When NiSi2 [Fm-3m] is calculated with r²SCAN, the electronic density of states near the Fermi level (within about 0.2 eV) is 0.272 states/eV per atom and the mean Fermi velocity ⟨vF⟩ is 6.679 10⁵ m/s. When Mg2PbSn2S5 [I4/mmm] (+1% biaxial strain in the (001) plane) is calculated with PET-OMat-S (machine-learned potential), the volume is 23.4 Å³ per atom. We ran GFN1-xTB (tight binding) on ordered Ta₀.₅Nb₀.₅MoS₄ [Imm2] and found that its electronic density of states near the Fermi level (within about 0.4 eV) is 0.419 states/eV per atom. We ran PBEsol on YCrO₃ [Pnma] (-1.5% biaxial strain in the (001) plane) (remark: not the ground state) and found that its total magnetic moment per atom is 0.60 μ_B/atom. We ran PBEsol on Al2PAs [R3m] (-0.5% uniaxial strain along [0001]) and found that its static εr is 11.0. We ran WC on LuInGaAlO₆ [Cm] (remark: doubtful: it includes the strain energy of another functional's geometry) and found that its ΔEf is -2.48 eV/atom. Experimentally, ZnRh2O4 (Fd-3m) has a volume of 11.12 Å³/atom (diffraction). When spinel ZnRh₂O₄ is calculated with PET-OMat-S+D3(BJ) (machine-learned potential), the volume is 11.2 Å³ per atom. When Ni3Fe (Pm-3m) is measured, the saturation moment per atom is 1.183 μB (magnetic induction). We ran r²SCAN on awaruite (Ni₃Fe) and found that its total magnetic moment per atom is 1.32 μ_B/atom. When Ru₂PtNi [P4/mmm] is calculated with PBEsol, the lattice parameter a is 3.706 angstrom, the c-axis lattice parameter is 3.817 angstrom, the density is 14.44 g/cc, the mean distance to the closest neighbouring atom is 2.621 angstrom, the smallest first-neighbour distance of platinum is 2.621 angstrom and the longest Pt bond length in the first coordination shell is 2.660 angstrom. When Sn2GeSiO8 [Pm] (-0.75% biaxial strain in the (001) plane) is calculated with SevenNet-0+D3(BJ) (machine-learned potential), the E_strained − E_unstrained is 1.005 meV per atom and the average in-plane stress (tensile positive) is -2.075 GPa. When a sheet of HfSeTe is calculated with PBE, the electronic density of states near the Fermi level (within about 0.2 eV) is 0.169 states/eV per atom. We ran r²SCAN on Ta3Nb2VN6 [P3] (-1.2% biaxial strain in the (0001) plane) and found that its electronic density of states near the Fermi level (within about 0.4 eV) is 0.135 states/eV per atom, its E_strained − E_unstrained is 6.888 meV per atom and its average in-plane stress (tensile positive) is -8.453 GPa. We ran PBEsol on La₂CrFeO₆ [Fm-3m] (remark: not the ground state) and found that its electronic density of states near the Fermi level (within about 0.2 eV) is 0.571 states/eV per atom, its spin polarisation in the vicinity of the Fermi level is 25.82 % and its maximum local spin moment is 3.767 μB. We ran PBE on a sheet of ordered In₀.₇₅Ga₀.₂₅Se (+2.4% uniaxial strain in its plane, at right angles to a shortest lattice vector) and found that its lattice parameter a is 3.978 angstrom, its b-axis length is 7.111 angstrom, its mean distance to the closest neighbouring atom is 2.617 angstrom, its out-of-plane distance between the outermost atoms is 5.313 angstrom, its smallest first-neighbour distance of selenium is 2.531 angstrom and its longest Se bond length in the first coordination shell is 2.727 angstrom. When Ba2TiPbO6 [P4/mmm] (at 16 GPa) is calculated with PBEsol, the relative volume variation is -8.606 %. We ran PBE on Pb₃CdSe₄ [C2/m] (-1.5% biaxial strain in the (100) plane) and found that its calculated smallest direct gap is 0.731 eV. We ran LDA on SnMoS3Se [P3m1] and found that its ΔEf is -0.47 eV/atom. When ZrSi (Cmcm) is measured, the volume is 17.49 Å³/atom (diffraction). When ZrSi [P6₃/mmc] is calculated with LDA, the volume is 19.6 Å³ per atom. We ran WC on Sr2OBr2 [Cmmm] and found that its volume is 25.4 Å³ per atom. We ran MACE-MPA-0 (machine-learned potential) on Ta₂VN₃ [P-6] and found that its VRH shear modulus G is 68.28 GPa, its Young's modulus E in the Hill approximation is 187.4 GPa, its C11 is 330.2 GPa, its C12 is 248.1 GPa, its C13 is 150.2 GPa and its C33 is 437.8 GPa. When ordered K₀.₅Li₀.₅TaO₃ [R3m] is calculated with LDA (remark: doubtful: it includes the strain energy of another functional's geometry), the ΔEf is -2.54 eV/atom. In the lab, CuInTe2 (I-42d) shows a = 6.16, c = 12.34 Å (experimental value quoted from Hahn et al.) and a density of 6.1 g/cm³ (chalcopyrite). We ran PBE on CuInTe2 [I-42d] and found that its lattice parameter a is 6.294 angstrom, its c-axis lattice parameter is 12.64 angstrom, its density is 5.751 g/cc, its mean distance to the closest neighbouring atom is 2.672 angstrom, its smallest first-neighbour distance of tellurium is 2.608 angstrom and its longest Te bond length in the first coordination shell is 2.862 angstrom. We ran PBE on ScAlBN₃ [P3m1] and found that its calculated smallest direct gap is 2.182 eV. We ran CHGNet 0.3.0 (machine-learned potential) on ZnMn₂Te₄ [Fd-3m] (-0.75% biaxial strain in the (111) plane) and found that its E_strained − E_unstrained is 0.259 meV per atom and its average in-plane stress (tensile positive) is -0.190 GPa.